With GGA-PBEsol, we obtain for rhombohedral CdZn₅S₆ (R3m) (under uniaxial strain of +2% in the [0001] direction) a V/N of 20.3 Å³ per atom.
With MACE-MPA-0 (machine-learned potential), we obtain for monoclinic H₂CoO₂ (Cm) a V/N of 8.2 Å³ per atom.
Calculations on Zn4S3O (Cm) (+2.4% biaxial strain in the (010) plane) with PET-OMAD-S (machine-learned potential) yield a V/N of 17.7 Å³ per atom.
Calculations on IrCoAl2 (P4/mmm) (+0.8% uniaxial strain along [100]) with CHGNet 0.3.0 (machine-learned potential) yield a V/N of 12.7 Å³ per atom.
With DFT-LDA, we obtain for TiNb4CN4 (C2/m) (+2% uniaxial strain along [100]) a V/N of 10.4 Å³ per atom.
With PET-OMat-S (machine-learned potential), we obtain for rhombohedral YAlS₃ (R-3c) (under 2.5 GPa) a V/N of 19.1 Å³ per atom.
Calculations on rhombohedral silver chromium diselenide (R3m) with DFT-LDA yield a V/N of 19.7 Å³ per atom. When it is measured, the volume is 20.66 Å³/atom (4 K, diffraction).
With CHGNet 0.3.0 (machine-learned potential), we obtain for rutile TiO2 (P42/mnm) a V/N of 10.7 Å³ per atom. Experimentally, TiO2 (P42/mnm) has a volume of 10.40 Å³/atom (diffraction).
With PET-OMat-S (machine-learned potential), we obtain for rhombohedral CoNi₂Al (R3m) a V/N of 11.5 Å³ per atom.
With GGA-PBE, we obtain for rhombohedral Be₁₅Dy₆Mn₈ (R3m) a V/N of 13.4 Å³ per atom.
With GGA-PBEsol, we obtain for tetragonal RuCu₂Al₆ (I4/mmm) (+3% biaxial strain parallel to (001)) a V/N of 16.6 Å³ per atom.
With DFT-LDA, we obtain for orthorhombic ordered SnSe₀.₅Te₀.₅ (Amm2) a V/N of 27.8 Å³ per atom.
With GGA-PBEsol, we obtain for trigonal CdZn₂S₂Te (P3m1) (+0.5% biaxial strain parallel to (11-20)) a V/N of 23.9 Å³ per atom.
With r2SCAN meta-GGA, we obtain for tetragonal AuIn (P4/mmm) a V/N of 20.6 Å³ per atom.
Calculations on Rb4PCl (P-6m2) with revPBE yield a V/N of 41.8 Å³ per atom.
Calculations on Mg3SnSe2Te2 (Pmmm) with GGA-PBEsol yield a V/N of 24.8 Å³ per atom.